Simulation summary

Compound  Space group  System  experiment  Functional  Remark  Result
ZnTe  P6_422, No. 181  (11-20)-plane biaxial strain: +2.4%  -  hybrid DFT (HSE06)  -  (11-20) out-of-plane strain -1.680 %
Rh5W  P-62m, No. 189  -  -  PET-OMAD-S (machine-learned potential)  -  elastic constant C44 119.9 GPa; Poisson's ratio (Hill) 0.313; polycrystalline longitudinal sound velocity 5.818 km s⁻¹; transverse wave speed cT in a polycrystalline solid 3.036 km s⁻¹; θD^el 422.6 K
AlAcK2Se4  P2/m, No. 10  -  -  r²SCAN+SOC  -  formation energy from the elements -1.5 eV per atom
CuIrRuTa  Pmmm, No. 47  -  -  DFT (LDA)  -  cell volume per atom 14 Å³ per atom
Ru3Ti2  I4/mmm, No. 139  -  -  DFT (PBEsol)  -  incompressibility 244 GPa
InZnCsBr5Cl  P1, No. 1  -  -  hybrid DFT (HSE06)  -  average nearest-neighbor distance around Br (CN = 2) 2.663 Å
HfSi3C4  Amm2, No. 38  -  -  DFT (r2SCAN)  -  formation energy from the elements -0.2 eV per atom
LaBiGa2O6  R3  -  -  hybrid DFT (HSE06)  -  formation energy from the elements -2.1 eV per atom
Ni2CuPt3Nb6  C2/m, No. 12  -  -  DFT (r2SCAN)  -  cell volume per atom 15 Å³ per atom
CdSrBaB2O6  Cm, No. 8  -  -  MACE-MPA-0 (machine-learned potential)  -  cell volume per atom 14 Å³ per atom
TlSr  Pm-3m, No. 221  -  -  DFT (PBEsol)  without LO-TO splitting  highest phonon wavenumber at q = 0 (without LO–TO splitting) 92 cm⁻¹
BCl3  P6_3/m, No. 176  under an applied pressure of 4 GPa  BCl3 (P63/m) at ambient pressure: volume 26.21 Å³/atom (diffraction)  r²SCAN+D3(BJ)-ATM  -  cell volume per atom 20 Å³ per atom
WRuRhPt  Pmmm  -  -  PET-OMat-S (machine-learned potential)  -  formation energy from the elements -0.2 eV per atom
TiZnAg2S2Te2  Fmm2, No. 42  -  -  PET-OMAD-S (machine-learned potential)  -  lowest zone-center optical phonon frequency (negative if imaginary) 27.00 cm⁻¹
Al3CoNb3Si2  P-62m, No. 189  -  -  SG4  -  cell volume per atom 14 Å³ per atom
Al2ZnSe3S  Cm, No. 8  -  -  r²SCAN+D3(BJ)  doubtful: it includes the strain energy of another functional's geometry  formation energy from the elements -1.0 eV per atom
tetragonal MoBaO4  -  uniaxial [100] strain of +2.4%  -  DFT (PBEsol)  -  lowest zone-center optical phonon frequency (negative if imaginary) 75.92 cm⁻¹; average electronic part of the relative permittivity 3.659; n_avg (long-wavelength limit, mean over directions) 1.913
Al5W  R32, No. 155  under uniaxial strain of +3.6% in the [1-100] direction, other dimensions fixed  -  SCAN  -  electronic density of states near the Fermi level (within about 0.2 eV) 0.247 states/eV per atom
SrBaSi  Pnma, No. 62  -  -  r²SCANh  -  calculated band gap Eg 0.5 eV
ScAgGeO4  I-4, No. 82  keeping the AgAlGeO4 lattice  -  DFT (r2SCAN)  -  mean NN distance 1.841 Å; mean bond length between the Sc site and its 4 nearest neighbours 1.947 Å
ordered In0.8Ga0.2As  Imm2, No. 44  -  -  hybrid DFT (HSE06)  -  formation energy from the elements -0.4 eV per atom
BaTe3  Cmcm  -  -  M06-2X  -  calculated minimum direct energy gap 2.457 eV
AlNaH4  Cmcm, No. 63  keeping the NaGaH4 lattice  -  DD-RSH-CAM  -  calculated minimum direct energy gap 8.119 eV
GaAlIn2B2N6  P1, No. 1  under an applied pressure of 1.5 GPa  -  DFT (r2SCAN)  -  ε(0) 11
AgNb8  I4/mmm, No. 139  (001)-plane biaxial strain: -0.5%  -  DFT (r2SCAN)  -  lattice parameter a 9.721 Å; c 3.411 Å; crystal density 8.769 g cm⁻³; mean NN distance 2.829 Å; smallest first-neighbour distance of silver 2.888 Å; longest Ag bond length in the first coordination shell 3.411 Å
CsSbTeO6  P312  -  -  DFT (PBEsol)  -  conduction-band effective mass 0.50 m0
Ge3SeTe2  P3m1, No. 156  -  -  CHGNet 0.3.0 (machine-learned potential)  -  cell volume per atom 26 Å³ per atom
Cu2AgPt  P4mm, No. 99  keeping the NiAgCu2 lattice  -  DFT (PBEsol)  -  electronic density of states near the Fermi level (within about 0.2 eV) 0.341 states/eV per atom; average electron speed at the Fermi level 8.065 10⁵ m/s; direction-averaged Drude plasma frequency 7.212 eV; free-carrier plasma energy in the ab plane 7.417 eV; Drude plasma frequency for light polarized along c 6.784 eV; orientation-averaged ρλ product 8.421 10⁻¹⁶ Ω m²
NaCuC2  P4/mmm  -  -  SG4  -  cell volume per atom 17 Å³ per atom
MgIn2Se4  I422  -  -  optB88-vdW  -  formation energy from the elements -0.5 eV per atom
CdAg2SiSeTe3  Cm, No. 8  ε_biax = -3.6% in the (100) plane, all other strains zero  -  DFT (PBEsol)  without LO-TO splitting  highest phonon wavenumber at q = 0 (without LO–TO splitting) 405 cm⁻¹
Hg3As2BrCl  P1, No. 1  -  -  rVV10  -  incompressibility 23 GPa